Calculated properties

formula; space group; system; functional; remark; result; expt.
γ-molybdenum monocarbide; P6̄m2; -1% [0001] uniaxial strain; r2SCAN meta-GGA; -; "electronic density of states near the Fermi level (within about 0.2 eV) 0.200 states/eV per atom; Fermi velocity averaged over the Fermi surface 5.884 10⁵ m/s; energy relative to the unstrained structure 2.848 meV atom⁻¹; applied uniaxial stress (σ > 0 for tension) -8.359 GPa"; -
CdIn2Se4; P-42m; -; HSE06@PBE; -; computed smallest direct gap 1.686 eV; smallest direct gap = 1.64 eV (α, optical absorption)
ordered In₀.₅Al₀.₅N; R3̄m; -0.5% equibiaxial strain in (0001); DFT (PBEsol); -; static dielectric constant 27.6; -
Hg6SeTe5; P2/m; -; DFT (PBEsol); -; heat of formation -0.07 eV/atom; -
rock-salt cadmium telluride; -; -; PET-MAD-S 1.6 (machine-learned potential); -; cell volume per atom 28.2 Å^3/atom; CdTe (F-43m): volume = 34.01 Å³/atom (diffraction)
Janus SnSSe; P3m1; -; GW (G₀W₀@PBEsol); -; computed VBM–CBM gap 1.26 eV; SnSSe (alloy, P-3m1): band gap = 1.59 eV (nanostructure, diffuse reflectance)
HgMgSe2; R3m; -; r2SCAN meta-GGA; -; "D_calc 5.702 g/cm3; ⟨d_NN⟩ 2.603 Å; unit-cell parameter a 4.303 Å; unit-cell edge length c 20.86 Å; shortest Hg–X distance (X any atom) 2.665 Å"; -
ordered Si₀.₅Ge₀.₅; P3m1; -; DFT (PBE); without LO-TO splitting; highest optical phonon frequency at Γ 475 cm^-1; Si0.5Ge0.5 (diamond-type random alloy, Fd-3m): highest zone-centre phonon = 490 cm⁻¹ (film, 300 K, Raman scattering)
VTaN2; P-3m1; -; DFT-LDA; -; Θ_D (elastic) 701.5 K; -
CrTaTe₄; P2/m; FM; rev-vdW-DF2; -; cell volume per atom 26.6 Å^3/atom; -
YAlN2; P4/mmm; at 3 GPa; PET-OMAD-S (machine-learned potential); -; "Hill-averaged shear modulus G_H 139.7 GPa; VRH-averaged elastic modulus E 337.3 GPa; single-crystal elastic constant C11 385.6 GPa; single-crystal elastic constant C12 87.15 GPa; single-crystal elastic constant C13 100.0 GPa; single-crystal elastic constant C33 383.8 GPa"; -
ZnH₂O₂; -; atomically thin sheet; DFT (PBEsol); -; lowest Γ-point phonon frequency excluding acoustic modes (imaginary reported as negative) 229.9 cm^-1; -
ScAlAs₂; P4/mmm; -; r2SCAN meta-GGA; -; cell volume per atom 19.7 Å^3/atom; -
NbCuBr2F; P2/m; -; r2SCAN meta-GGA; -; heat of formation -0.87 eV/atom; -
Ga2S2Te; I41md; -; vdW-DF2; -; computed VBM–CBM gap 1.95 eV; -
ordered Sr₀.₅Ca₀.₅TiO₃; P4/mmm; -; DFT (PBEsol); -; computed smallest direct gap 2.147 eV; -
MoReTe₄; P6̄m2; -; rVV10; -; cell volume per atom 26.8 Å^3/atom; -
Mg2SSe; P3m1; -; DFT-LDA; -; heat of formation -1.37 eV/atom; -
InGaAl₄P₆; C222; -1.5% [010] uniaxial strain; GFN1-xTB (tight binding); -; cell volume per atom 22.2 Å^3/atom; -
Ga₄NPAs₂; Pmm2; -; PET-OMat-S (machine-learned potential); doubtful: it includes the strain energy of another functional's geometry; heat of formation 0.26 eV/atom; -
titanium dioxide-II; -; -1.5% equibiaxial strain in (010); vdW-DF-cx; -; cell volume per atom 10.1 Å^3/atom; unstrained TiO2 (P42/mnm): volume = 10.41 Å³/atom (diffraction)
orthorhombic cadmium stannate; -; -; DFT (PBEsol); doubtful: it includes the strain energy of another functional's geometry; ΔE (vs. Imma phase) -18.98 meV atom⁻¹; -
CdSn2ZnO4; I4mm; on the lattice of MgSn2ZnO4; PBE+D3; -; electron effective mass m* 0.49 mₑ; -
bcc chromium; -; -; optB88-vdW; doubtful; cell volume per atom 11.5 Å^3/atom; volume = 11.99 Å³/atom (diffraction)
PtCuAsS2; Cmc21; +2.4% uniaxial strain along [010]; r2SCAN meta-GGA; -; "unit-cell parameter a 3.724 Å; b lattice parameter 16.21 Å; unit-cell edge length c 5.854 Å; D_calc 7.476 g/cm3; ⟨d_NN⟩ 2.299 Å; minimum first-shell coordination distance d_min of As 2.282 Å"; "PtCuAsS2 (Cmc21): a = 3.756, b = 15.876, c = 5.852 Å (diffraction, on the paper's own axes); unstrained PtCuAsS2 (daomanite, Ama2): density = 7.57 g/cm³"
gray selenium; -; -; DFT (PBEsol); doubtful: it relaxed to a cell whose proportions differ from the given one's by over 8%; cell volume per atom 23.9 Å^3/atom; volume = 26.10 Å³/atom (diffraction)
TaNSe; P21/c; -; MACE-MPA-0 (machine-learned potential); -; bulk modulus B_0 124 GPa; -
matlockite PbFCl; -; at 2 GPa; DFT (PBEsol); -; volume change -3.100 %; -
Sr₂ZrSnO₆; C2/m; -; DFT (PBEsol); -; computed VBM–CBM gap 3.76 eV; -
Sr₂BiTaO₆; R3̄; +2% equibiaxial strain in (0001); PET-OMAD-S+D3(BJ) (machine-learned potential); -; cell volume per atom 14.7 Å^3/atom; -
SnSi₁₁; R3; +4.5% biaxial (0001) strain at constant perpendicular cell length; GFN1-xTB (tight binding); -; "energy relative to the unstrained structure 47.56 meV atom⁻¹; half-trace of the in-plane stress tensor (compression negative) 6.481 GPa"; -
Ru₃Al₂; P6̄m2; -; r2SCAN meta-GGA; -; cell volume per atom 15.4 Å^3/atom; -